DFT results

KZrF5 (P-1)
functional: PBE0
theoretical Eg (direct): 8.94 eV
theoretical electronic band gap Eg with SOC included: 8.94 eV
calculated density: 3.83 g/cm³
energy relative to the most stable decomposition products: -23 meV/atom

rock-salt baria (Fm-3m)
functional: r²SCAN0
formation enthalpy: -2.8 eV per atom
expt.: formation enthalpy = -553.5 kJ/mol

alpha-strontium metatantalate, (201) facet
functional: r2SCAN
ionization energy: 6.0 eV

Ni7Cu2 (P-31m)
functional: r2SCAN
volume: 11 Å³/atom

MgZn2BeO4 (I-42m)
functional: r²SCAN, Reuss's bound at 300 K
bulk modulus in the Reuss approximation at T = 300 K from the r2SCAN meta-GGA: 152.4 GPa

Mn4Fe2Ga3 (P-3m1), (11-20) surface
functional: r2SCAN
work function φ: 4.5 eV

Be4Te3Se (P-4m2)
functional: HSE06
theoretical band gap: 2.6 eV

Ba2OTe (P4/nmm)
functional: HSE06
valence-band Nv*K* at the HSE06 level: 2.3
smallest principal hole effective mass (HSE06): 0.70 m_0
largest eigenvalue of the HSE06 hole effective mass tensor: 1.24 m_0
minimum same-k energy spacing between the topmost valence band and the next near the valence band maximum in HSE06: 0.01 eV
assured HSE06 complexity factor for holes: 2.3
assured valence-band density of states effective mass at the HSE06 level: 1.41 m_0

chalcopyrite silver aluminium diselenide
functional: HSE06
volume: 25 Å³/atom
expt.: volume = 23.83 Å³/atom (diffraction)

Mg2Pd6P (Immm)
functional: r2SCAN
volume: 16 Å³/atom

Sc2In4O9 (P-3c1)
functional: TASK
theoretical Eg^dir − Eg (TASK): 0.11 eV

K7P (C2/c)
functional: r2SCAN
remark: the magnetic order is undecided
magnetic moment per atom: 0.1 Bohr magnetons per atom

NaLu2F7 (R-3m)
functional: HSE06
theoretical Eg (direct): 9.05 eV

MoRu2 (Cmcm)
functional: Meep, on r²SCAN
photomask dense-line image contrast: 90.8 %
mask ΔBF between two pitches: 14.4 nm

TiSi2O6 (C2/c)
functional: HSE06
theoretical Eg (direct): 5.25 eV

Fe3GaC (Pm-3m)
functional: OFR2
calculated density: 7.78 g/cm³
DOS(EF): 0.60 per eV per atom

La4In4O11 (P1), temperature: 900, bands: hse06, doping: 19
functional: Boltzmann transport at a constant relaxation time (r²SCAN's bands fitted to HSE06's, with spin-orbit coupling)
Seebeck coefficient at 900 K and an electron concentration of 10¹⁹ cm⁻³ in the constant relaxation time approximation: -477 μV/K
m*_cond (10¹⁹ electrons/cm³, 900 K): 1.04 m_0
Nv*K* (n-type, 10¹⁹ cm⁻³, 900 K): 1.5
peak thermoelectric power factor (PF) for electrons at 900 K with a constant relaxation time of 10 fs: 28.2 μW/(cm K²)
n-type PF_max (best axis, 900 K, τ = 10 fs): 72.8 μW/(cm K²)
n-type power factor anisotropy at 900 K (best-axis peak over worst-axis value at the same doping): 82.6

Cu2MnSn (Fm-3m), (100) surface
functional: r2SCAN
work function φ: 4.3 eV

Ba3W2O9 (C2/c), gap: HSE06, wavelength: 589, thickness: 500
functional: r²SCAN with independent particles and HSE06's gap, at long wavelengths
independent-particle refractive index in the long-wavelength limit: 2.108
IPA birefringence Δn(0) in the static limit: 0.096

AgHg2InSe4 (Cm)
functional: r2SCAN
formation enthalpy: -0.4 eV per atom

TmCrB4 (Pbam)
functional: r2SCAN
phonon MFP at 50% of cumulative κL at 300 K from the Boltzmann transport equation with r2SCAN: 503.4 nm
four-phonon scattering rate of heat-carrying phonons normalized to their total rate at 300 K (Boltzmann equation, r2SCAN functional): 1.3 %
lattice thermal conductivity enhancement on isotopic purification at 300 K (r2SCAN): 3.6 %

Ca2PCl (R-3m)
functional: r2SCAN
magnetic moment per atom: 0.0 Bohr magnetons per atom

LiAgGeF6 (P-31c)
functional: r2SCAN
bulk elastic modulus: 46 GPa

TiSnO4 (Cmmm)
functional: r²SCAN+rVV10
formation enthalpy: -2.6 eV per atom

Nb3Mo3AlSn (R3)
functional: r2SCAN
calculated density: 8.75 g/cm³
energy relative to the most stable decomposition products: 32 meV/atom
atomization energy per atom: 5.59 eV per atom
DOS(EF): 0.50 per eV per atom

Ti5Se4 (I4/m)
functional: r2SCAN
formation enthalpy: -1.2 eV per atom

NiRh3 (P63/mmc), (0001) facet
functional: r2SCAN
work function φ: 5.0 eV

CsCl-type TaW, (211) facet
functional: r2SCAN
specific surface energy: 3.4 J/m^2

CdI2-type SiS2 (P-3m1)
functional: HSE06+D3, of the electrons alone, at long wavelengths
birefringence Δn: 0.495
refr. index: 2.521

SrGa2O4 (strontium gallate) (P21/c)
functional: HSE06
volume: 14 Å³/atom
expt.: volume = 14.42 Å³/atom (diffraction)

Pd4Cu5Al (P-1), (10-2) facet
functional: r2SCAN
work function φ: 4.8 eV

SrPtSb2 (Cmcm)
functional: r²SCAN+rVV10
formation enthalpy: -0.8 eV per atom